Simulation summary

Crystal; Space group; Case; experimental value; Theory; Result
cubic STO; Pm3̄m, cubic; -1.6% (001) biaxial strain; -; rigid-ion Morse (force field); "energy relative to the unstrained cell 5.220 meV/atom; mean in-plane stress, positive in tension -4.446 GPa"
Cd₄As₂S; P3m1, trigonal; -; -; r2SCAN meta-GGA; density of states within about 0.2 eV of the Fermi level 0.066 states/eV per atom
ZrSi₄C₃Ge₂; P3m1, trigonal; -; -; MACE-MPA-0 (machine-learned potential); formation energy 0.01 eV/atom
SnMoS₄; P6̄m2, hexagonal; -; -; GW (G₀W₀@LDA); calculated band gap 0.44 eV
Ba₂PbTiO₆; Fm3̄m, cubic; -; -; DFT (PBEsol); volume 14.1 Å³/atom
beta-cobalt; -; 5 GPa; Co (Fm-3m) at ambient pressure: volume 11.13 Å³/atom (diffraction); DFT (PBE); volume 10.6 Å³/atom
InB₃N₂As₂; R3m, rhombohedral; -; -; DFT (PBEsol); volume 12.3 Å³/atom
GeSb₂Se₂Te₂; R3̄m, rhombohedral; +1.5% (0001) biaxial strain; -; PET-OMat-S (machine-learned potential); volume 27.8 Å³/atom